Computed values

Q: What does EAM (force field) give for Co3Ag [Pmmm] (-1.5% biaxial strain in the (001) plane)?
A: The average volume per atom is 12.7 Å³ per atom.

Q: What does vdW-DF give for beta-Mn₂V₂O₇ [C2/m, no. 12] (+2.4% [010] uniaxial strain)?
A: The average volume per atom is 13.2 Å³ per atom.
Experiment gives unstrained Mn2V2O7 (C2/m) a volume of 12.85 Å³/atom (diffraction).

Q: What does MEAM (force field) give for NiPt [P2, no. 3] (-1.6% [001] uniaxial strain)?
A: The average volume per atom is 13.0 Å³ per atom.

Q: What does r2SCAN+rVV10 give for alpha-Hg₂MoO₄ (+2.4% [001] uniaxial strain)?
A: The average volume per atom is 16.2 Å³ per atom.

Task: estimate the SevenNet-0 (machine-learned potential) result for ZnSc2O4 [Fd-3m].
Answer: average volume per atom 12.3 Å³ per atom

Task: estimate the DFT (r2SCAN) result for Sn₄Ge₄SeTe₇ [Cm, no. 8] ((100) in-plane biaxial strain of -0.75%).
Answer: average volume per atom 30.2 Å³ per atom

Task: estimate the DFT-PBEsol result for NaBiS₂ [R-3m, no. 166] (under 3 GPa pressure).
Answer: average volume per atom 22.1 Å³ per atom

Task: estimate the MACE-MPA-0 (machine-learned potential) result for GaAlAsBi [I2₁2₁2₁, no. 24] ((001) in-plane biaxial strain of -1%).
Answer: average volume per atom 27.8 Å³ per atom

Q: What does AM05 give for Pb₂SnNbO₆ [P4/mmm, no. 123]?
A: The average volume per atom is 13.9 Å³ per atom.

Q: What does MACE-MPA-0 (machine-learned potential) give for ZnTe₂O₅ [Pbcn, no. 60]?
A: The average volume per atom is 15.3 Å³ per atom.

Q: What does DFT-PBEsol give for SrNb2C2 [P2/m] (-2% biaxial strain in the (010) plane)?
A: The average volume per atom is 16.6 Å³ per atom.

Q: What does PW91 give for hexagonal WSi₂ ((0001) in-plane biaxial strain of +1.6%)?
A: The average volume per atom is 14.0 Å³ per atom.
When unstrained WSi2 (I4/mmm) is measured, the volume is 13.48 Å³/atom (diffraction).